Calculated properties

Ti2CoNi2Si4 in P-3m1
functional: DFT (PBEsol)
bulk modulus: 168 GPa

rhombohedral TiZrSe<sub>2</sub>H<sub>2</sub>Br<sub>2</sub> in R3m, #160, (0001)-plane biaxial strain: -0.75%
functional: TASK
calculated smallest direct gap: 1.696 eV

Si4CSn3 in Pmm2, +2% biaxial strain in the (001) plane
functional: GFN1-xTB (tight binding)
energy relative to the unstrained cell: 5.281 meV/atom
mean in-plane stress, positive in tension: 2.052 GPa

orthorhombic Al<sub>5</sub>GaAs<sub>6</sub> in Pmm2, #25
functional: GW (G₀W₀@PBE)
calculated band gap: 1.93 eV

monoclinic In<sub>2</sub>Ag<sub>6</sub>Cu<sub>3</sub> in C2/m, #12
functional: hybrid DFT (HSE06)
volume: 16.9 Å³/atom

monoclinic NbZr<sub>5</sub>C<sub>5</sub> in C2/m, #12
functional: DFT (r2SCAN)
lattice constant a: 10.40 Å
lattice constant b: 4.664 Å
lattice constant c: 6.608 Å
density: 6.649 g/cm³
mean distance to the nearest neighbour: 2.275 Å
β of the conventional cell: 108.4 °

tetragonal ScYSe in P4/nmm, #129
functional: PET-MAD-S 1.6 (machine-learned potential)
elastic constant C44: 46.67 GPa
Poisson's ratio (Hill average): 0.284
longitudinal speed of sound in a polycrystal: 4.667 km/s
transverse speed of sound in a polycrystal: 2.561 km/s
elastic Debye temperature: 303.8 K

NbCo3 in I4/mmm, at 4.5 GPa
functional: PBEsol+DMFT
largest lasting moment of a d shell in the paramagnet: 0.414 μB
largest instantaneous moment of a d shell: 1.724 μB
mass enhancement of the quasiparticles: 1.621

CdSiAs2 in Amm2
functional: DFT (r2SCAN)
density of states within about 0.4 eV of the Fermi level: 0.238 states/eV per atom

cubic RbCs<sub>3</sub>F<sub>4</sub> in Im-3m, #229
functional: DFT (PBEsol)
remark: doubtful
hole mass (harmonic mean over directions): 1.835 m_e

monoclinic GaTlZnSe<sub>2</sub>Te<sub>2</sub> in C2, #5, same cell size and shape as ZnInGaSe<sub>2</sub>Te<sub>2</sub>
functional: DFT (PBEsol)
elastic Debye temperature: 184.3 K

TiNb3S6Se2 in R-3m
functional: DFT (r2SCAN)
calculated band gap: 0.00 eV

orthorhombic AlGa<sub>2</sub>N<sub>2</sub>P in Imm2, #44
functional: hybrid DFT (HSE06)
calculated band gap: 1.14 eV

orthorhombic YLaO<sub>3</sub> in Imma, #74, (100)-plane biaxial strain: +2%
functional: hybrid DFT (HSE06)
calculated smallest direct gap: 4.963 eV
hole mass (harmonic mean over directions): 1.076 m_e
energy relative to the unstrained cell: 10.34 meV/atom
mean in-plane stress, positive in tension: 5.300 GPa

triclinic C<sub>6</sub>H<sub>5</sub>ClN<sub>2</sub> in P-1, #2
functional: HSE06+D3
calculated smallest direct gap: 3.555 eV

tetragonal IrHf<sub>2</sub> in I4/mcm, #140
functional: DFT (PBEsol)
volume: 19.3 Å³/atom

trigonal Ga<sub>3</sub>AlAsSb<sub>3</sub> in P3m1, #156, (0001)-plane biaxial strain: -2%
functional: DFT (r2SCAN)
density of states within about 0.2 eV of the Fermi level: 0.019 states/eV per atom
energy relative to the unstrained cell: 9.870 meV/atom
mean in-plane stress, positive in tension: -2.891 GPa

orthorhombic Sc<sub>3</sub>YSb<sub>3</sub>Te in Immm, #71, Immm configuration, 50% heteroatomic pairs
functional: DFT (PBEsol)
energy of formation: -1.08 eV/atom

Nb4FeCu3 in P4/mmm
functional: PBEsol+DMFT
largest lasting moment of a d shell in the paramagnet: 0.477 μB
largest instantaneous moment of a d shell: 1.825 μB

tetragonal Al<sub>5</sub>N<sub>3</sub>P<sub>2</sub> in I4/mmm, #139
functional: r2SCAN+D4
remark: doubtful: it includes the strain energy of another functional's geometry
energy of formation: -0.56 eV/atom

tetragonal Cu<sub>2</sub>PtSc<sub>2</sub> in I4/mmm, #139
functional: DFT (PBEsol)
volume: 15.7 Å³/atom

monoclinic PdHF<sub>6</sub> in C2/m, #12, (001)-plane biaxial strain: -1.5%
functional: PBEsol+DMFT
largest lasting moment of a d shell in the paramagnet: 0.580 μB
largest instantaneous moment of a d shell: 1.327 μB

titanite-type CaGe<sub>2</sub>O<sub>5</sub> in C2/c, #15, under 16 GPa
functional: DFT (r2SCAN)
mean electron mass: 0.38 m_e

cubic MnKCl<sub>3</sub> in Pm-3m, #221, (111)-plane biaxial strain: -1%
functional: DFT (PBEsol)
volume: 23.6 Å³/atom

cubic Mn<sub>4</sub>TaTi in F-43m, #216
functional: LAK
remark: doubtful
density of states within about 0.2 eV of the Fermi level: 0.465 states/eV per atom
spin polarisation near the Fermi level: 56.73 %
largest spin moment on one atom: 2.009 μB

orthorhombic Os<sub>3</sub>O<sub>6</sub>Br<sub>5</sub>Cl in Fmm2, #42, +2% uniaxial strain parallel to [100]
functional: r2SCAN+D3(BJ)
density of states within about 0.4 eV of the Fermi level: 0.665 states/eV per atom
uniaxial stress, positive in tension: 2.547 GPa

orthorhombic Al<sub>4</sub>IrNiCo<sub>2</sub> in Pmm2, #25
functional: optB88-vdW
remark: doubtful: it includes the strain energy of another functional's geometry
energy of formation: -0.69 eV/atom

FeNiPt6 in I4/mmm
functional: SevenNet-0 (machine-learned potential)
volume: 14.5 Å³/atom

monoclinic SnCdBe<sub>4</sub>S<sub>6</sub> in P2/m, #10
functional: DFT (PBEsol)
energy of formation: -0.50 eV/atom

cubic NbAlBa<sub>2</sub>O<sub>6</sub> in Fm-3m, #225, (111)-plane biaxial strain: -1%
functional: hybrid DFT (HSE06)
lattice constant a: 7.906 Å
density: 6.593 g/cm³
mean distance to the nearest neighbour: 2.128 Å
shortest distance from Ba to its first shell of neighbours: 2.781 Å
longest distance from Ba to its first shell of neighbours: 2.813 Å
strain normal to the (111) plane: 0.482 %

hexagonal CdSe in P6<sub>3</sub>/mmc, #194
functional: rev-vdW-DF2
bulk modulus: 50 GPa
observed: CdSe (wurtzite, P63mc): bulk modulus 53 GPa

tetragonal Ni<sub>4</sub>Mn<sub>2</sub>NbTa in P4/mmm, #123, +1% uniaxial strain parallel to [001]
functional: DFT (PBEsol)
volume: 12.2 Å³/atom